Simulation summary

Q: What does HSE06 hybrid DFT give for Sr2ThLi2Se5 (C2/m)?
A: The mean electron mass is 0.50 electron masses.

Q: What does DFT-LDA give for In3Ga2P2As3 (C2) (remark: doubtful: the gap is so narrow that the bands may be crossed or inverted)?
A: The theoretical band gap is 0.12 eV.

Q: What does PET-OMat-S (machine-learned potential) give for Hf3S (R-3c) (on the lattice of Ti3S) (remark: without LO-TO splitting)?
A: The top optical phonon is 540 cm⁻¹.

Task: estimate the TPSS result for HfAuCu (P4/nmm) (on the lattice of HfPdCu).
Answer: density of states within about 0.2 eV of the Fermi level 0.448 states/eV per atom

Q: What does DFT (PBEsol) give for CdCo3Ge2 (P6/mmm) (remark: without LO-TO splitting)?
A: The top optical phonon is 320 cm⁻¹.

Task: estimate the PET-OMat-S (machine-learned potential) result for Li2TlSbBr6 (R-3).
Answer: energy of formation -1.19 eV per atom

Task: estimate the rVV10 result for Hf2ZrSe4Te2 (P3m1).
Answer: bulk modulus 32 GPa

Task: estimate the WC result for RbLiHgF6 (P312) (remark: doubtful: a missing or small moment may come from starting with too little spin, or none).
Answer: density of states within about 0.2 eV of the Fermi level 1.129 states/eV per atom

Q: What does HSE06 hybrid DFT give for ZrMo2N3 (P4/nmm)?
A: The energy of formation is -0.65 eV per atom.

Task: estimate the MEAM (force field) result for CoPt3 (Pm-3m) (+1.5% biaxial strain in the (001) plane).
Answer: volume 14.5 Å³ per atom
As measured, unstrained CoPt3 (Pm-3m) has a volume of 14.06 Å³/atom (diffraction).

Task: estimate the PET-OMAD-S (machine-learned potential) result for RuPdSi2 (P4/mmm).
Answer: shear modulus (Hill average) 47.91 GPa, Young's modulus (Hill average) 133.4 GPa, elastic constant C11 316.2 GPa, elastic constant C12 131.6 GPa, elastic constant C13 181.8 GPa and elastic constant C33 236.5 GPa

Task: estimate the HSE06 hybrid DFT result for W2Mo2Te5Se3 (Pm).
Answer: theoretical band gap 1.13 eV

Task: estimate the LAK result for antifluorite Mg2Si.
Answer: volume 21.0 Å³ per atom
In experiments on it, the volume is 21.22 Å³/atom (diffraction).

Task: estimate the optB88-vdW result for Au2SiS3 (Cc).
Answer: volume 21.6 Å³ per atom

Task: estimate the r2SCAN+SOC result for LaFeGe3 (I4mm) (-1.5% biaxial strain in the (001) plane).
Answer: volume 18.4 Å³ per atom
When unstrained LaFeGe3 (I4mm) is measured, the volume is 19.01 Å³/atom (295 K, diffraction).

Task: estimate the DFT (PBEsol) result for YTl2BiSeS3 (Pm).
Answer: energy of formation -0.95 eV per atom